Calculated properties

At the PBE level, the (0001) face of Mo<sub>2</sub>As<sub>2</sub>O (R-3m) (6.3 Å thick) shows a calculated band gap of 0.00 eV.
At the PET-OMAD-S (machine-learned potential) level, Zr<sub>7</sub>HfC<sub>2</sub>N<sub>6</sub> (Pm) shows a shear modulus (Hill average) of 141.5 GPa, a Young's modulus (Hill average) of 352.9 GPa, a highest zone-centre vibration of the computed cell of 620.0 cm⁻¹, an energy of mixing from Hf4CN3 and Zr4CN3 in the R-3m structure of 0.210 meV/atom, a Poisson's ratio (Hill average) of 0.247 and a longitudinal speed of sound in a polycrystal of 7.247 km/s.
At the r2SCAN+D4 level, a neutral Te-on-Se antisite (site 1 of 2) in CsRbTeSe4 (Cm) (28-atom cell, from the pure elements) (remark: doubtful: it includes the strain energy of another functional's geometry) shows a formation energy of 0.21 eV.
At the PBEsol level, the (010) surface plane of In2GaAlP4 (Cm) (film thickness 10.0 Å) shows a mean distance to the nearest neighbour of 2.387 Å, a distance between the film's outermost nuclei of 8.637 Å and a shortest distance between two atoms of 2.302 Å.
At the optB86b-vdW level, the point defect P<sub>S</sub> (next to 1 Mo and 2 Ta) in a sheet of MoTaS<sub>4</sub> (x_P = 6.25%) (remark: doubtful) shows a work function of 6.09 eV.
According to r2SCAN, the (111) face of gamma′-trinickel aluminide (Pm-3m) (6.1 Å thick) (remark: doubtful: it includes the strain energy of another functional's geometry) has a surface energy of 2.09 J/m².
According to PBEsol, the point defect Mn<sub>Cr</sub> in GaCr<sub>3</sub> (Pm-3n) (substitution level 1/24) (remark: doubtful) has a substitution energy of -0.06 eV.
According to GFN1-xTB (tight binding), W<sub>2</sub>S<sub>3</sub>Se (Pmm2) has a calculated widest gap near the Fermi level of 1.586 eV and a calculated gap between filled and empty levels of 1.586 eV.
At the r2SCAN level, the neutral point defect V<sub>Lu</sub> in Ni<sub>2</sub>ScLuSb<sub>2</sub> (R3m) (24-atom host supercell, chemical potentials taken from the elemental phases) shows a formation energy of 4.02 eV.
At the PBE level, Zr<sub>4</sub>Ca<sub>4</sub>S<sub>7</sub>O<sub>5</sub> (P1) shows a mean distance from S to its 3 nearest neighbours of 2.676 Å.
At the PBE+D3(BJ) level, SnSiO4 (Pmn21) shows a calculated smallest direct gap of 1.728 eV.
At the r2SCAN+rVV10 level, In<sub>2</sub>Au<sub>2</sub>CuAg<sub>3</sub> (Pmm2) shows a density of states within about 0.4 eV of the Fermi level of 0.254 states/eV per atom.
At the r2SCAN level, the (100) face of AlNO<sub>4</sub> (P2<sub>1</sub>) (11.6 Å thick) (remark: doubtful: it includes the strain energy of another functional's geometry) shows a surface energy of -0.45 J/m².
At the PET-MAD-S 1.6 (machine-learned potential) level, CuNa<sub>3</sub>I<sub>4</sub> (P-43m) shows a volume of 38.7 Å³ per atom.
At the PW91 level, the point defect Cl<sub>B</sub> (site 3 of 3) in hP12-tungsten diboride (x_Cl = 4.17%) shows a density of states within about 0.4 eV of the Fermi level of 0.321 states/eV per atom.
According to PBEsol, the (10-10) surface of hcp Hf (P63/mmc) (10.9 Å film) has a surface energy of 2.04 J/m².
According to PBEsol+D3(BJ), the (110) face of chalcopyrite magnesium silicon arsenide (8.4 Å thick) has a calculated smallest direct gap of 0.884 eV. In the lab, bulk MgSiAs2 (I-42d) shows a band gap of 1.83 eV.
At the PBEsol level, the neutral point defect Ge<sub>Si</sub> (site 1 of 2) in GeSiO<sub>4</sub> (Pmmm) (36-atom host supercell) shows a mean outward shift of the defect site's first shell of neighbours of 0.068 Å and a largest shift of a host atom of 0.081 Å.
According to LDA, the (010) face of titanium dioxide (Pnma) (5.7 Å thick) (remark: doubtful: it includes the strain energy of another functional's geometry) has a surface energy of 0.41 J/m². In the lab, TiO2 (rutile, P42/mnm) shows a mean surface energy of 2.2 J/m² (calorimetry).
At the PBE level, the (0001) face of β-tin nitride (P6<sub>3</sub>/m) (8.7 Å thick) shows a work function of 5.71 eV.
According to r2SCAN, In2Ga3AsN4 (P1) has a formation energy of -0.27 eV per atom.
At the PBE+D3(BJ) level, the neutral point defect Bi<sub>Sb</sub> (site 4 of 5) in BiSb<sub>5</sub>Te<sub>9</sub> (P1) (30-atom host supercell, chemical potentials taken from the elemental phases) shows a formation energy of -0.25 eV.
At the PBEsol level, GeHf2O6 (C222) (remark: doubtful: it includes the strain energy of another functional's geometry) shows a formation energy of -2.76 eV per atom.
According to MACE-MPA-0 (machine-learned potential), the (11-20) face of NbHfC<sub>2</sub> (R-3m) (9.7 Å thick) has a surface energy of 2.84 J/m².